Calculated properties

formula, symmetry, case, method, result, experiment
cubic perovskite AgMgF₃, "Pm3̄m, cubic", -, HSE06, "calculated smallest direct band-gap energy E_g,dir 4.93 eV", -
tetragonal Bi₂CdO₄, "I4/mmm, tetragonal", -, r2SCAN, "calculated smallest direct band-gap energy E_g,dir 1.15 eV", -
monoclinic Ca₈In₂O₁₁, "C2/m, monoclinic", -, HSE06, "calculated smallest direct band-gap energy E_g,dir 3.61 eV", -
rhombohedral Si₂S₃, "R3̄, rhombohedral", -, HSE06, "calculated smallest direct band-gap energy E_g,dir 3.87 eV", -
tetragonal CuPS₃, "P4₂/mnm, tetragonal", -, HSE06, "calculated smallest direct band-gap energy E_g,dir 2.52 eV; ρ 2.87 g cm⁻³; ΔE vs. competing phases -7 meV per atom", "band gap = 2.2 eV (298 K, UV-vis diffuse reflectance)"
orthorhombic ordered Ga₀.₂Al₀.₈As, "Cmc2₁, orthorhombic", -, HSE06, "calculated smallest direct band-gap energy E_g,dir 2.27 eV; calculated fundamental gap including spin–orbit effects 2.14 eV", -
rhombohedral ordered Ba₀.₅Sr₀.₅O, "R3̄m, rhombohedral", -, HSE06, "calculated smallest direct band-gap energy E_g,dir 4.00 eV", -
In2W3Mo3Se3S3, P-6, no spin, r2SCAN+rVV10, "calculated smallest direct band-gap energy E_g,dir 0.24 eV", -